Simulation summary

| Formula | Space group | Case | measured | Method | Remark | Result |
|---|---|---|---|---|---|---|
| ZrNbO4 | P-4m2 | - | - | AM05 | - | average DOS within approximately ±0.2 eV of the Fermi level 0.632 states/eV per atom |
| TaMoS4 | P-6m2 | - | - | rSCAN | - | average DOS within approximately ±0.2 eV of the Fermi level 0.382 states/eV per atom |
| Li2TaNbO6 | C2 | -2% uniaxial strain along [010] | - | MACE-MPA-0+D3(BJ) (machine-learned potential) | - | volume per atom 11.8 Å^3/atom |
| NbS2 | - | sheet, on the lattice of MoS2 | - | PBE | - | average DOS within approximately ±0.4 eV of the Fermi level 0.491 states/eV per atom; maximum zone-centre vibrational frequency of the computational cell 415.1 cm^-1 |
| MnBN2 | P-6m2 | - | - | rVV10 | without LO-TO splitting | highest optical phonon frequency at Γ 1094 cm^-1 |
| MnPtP | F-43m | - | - | PBE | - | formation energy per atom -0.34 eV per atom |
| Zn2AsBr | P3m1 | -3% biaxial strain in the (11-20) plane | - | RPBE | - | computed band gap 0.00 eV |
| titanium monoaluminide | Pm-3m | on the lattice of ScAl | unstrained TiAl (P4/mmm): band gap = 0 eV (metallic, no gap) | r²SCAN | - | computed band gap 0.00 eV |
| zinc-blende GaAs | F-43m | - | electron mass = 0.068 m_e (zincblende) | PBEsol | - | effective mass of electrons 0.02 m₀ |
| Fe4SeTe3 | P4mm | -4.5% uniaxial strain along [100], other dimensions held | - | PBE+D3(BJ) | - | average DOS within approximately ±0.2 eV of the Fermi level 0.609 states/eV per atom; degree of spin polarisation around EF 11.65 %; max. atomic spin moment ms 2.074 μB; uniaxial stress (tension positive) -5.229 GPa |
| La2RuAlO6 | P4/mmm | at 16 GPa | - | LDA | - | average DOS within approximately ±0.2 eV of the Fermi level 0.263 states/eV per atom |
| Zr8C3N5 | C2/m | C2/m order with 29% unlike pairs | - | PBEsol | - | volume per atom 12.2 Å^3/atom |